Computed values

HSE06 gives GaAlBiSb (Cc) a computed min. direct gap of 0.432 eV. rev-vdW-DF2 predicts that Y3Zn2In (P4/mmm) has a computed band gap of 0.00 eV. TASK gives antiperovskite tetracobalt nitride a density of states N(E) averaged over approximately E_F ± 0.2 eV of 0.924 states/eV per atom, a spin polarization ratio near the Fermi energy of -88.11 % and a largest on-site spin moment of 2.078 μ_B. In experiments on Co4N (Pm-3m), the ordered moment is 1.75 μB (film, for Co, 17 K, polarised neutron reflectivity at 0.5 T). PBEsol predicts that InGa3AsSb3 (Cm) has a bulk modulus B_0 of 60 GPa. r2SCAN gives MgHgZn2Te4 (P3m1) (-3% biaxial strain in the (0001) plane, other dimensions held) (remark: without LO-TO splitting) a maximum zone-center phonon frequency (no LO-TO splitting) of 299 cm⁻¹. rMS-RPBEl gives Al4SeS3Cl4 (P1) a computed band gap of 4.32 eV. rVV10 predicts that ReVS3Se (P3m1) has a density of states N(E) averaged over approximately E_F ± 0.2 eV of 0.966 states/eV per atom, a polycrystalline shear modulus in the Voigt-Reuss-Hill approximation of 29.03 GPa, a VRH Young's modulus of 73.24 GPa, an elastic tensor component C11 of 120.3 GPa, an elastic tensor component C12 of 19.11 GPa and an elastic tensor component C13 of 27.62 GPa. PBEsol predicts that Mg2ZrIn (P4/mmm) has a density of states N(E) averaged over approximately E_F ± 0.2 eV of 0.498 states/eV per atom, an average Fermi velocity of 4.392 10⁵ m/s, a polycrystalline shear modulus in the Voigt-Reuss-Hill approximation of 47.46 GPa, a VRH Young's modulus of 116.5 GPa, an elastic tensor component C11 of 116.2 GPa and an elastic tensor component C12 of 67.62 GPa.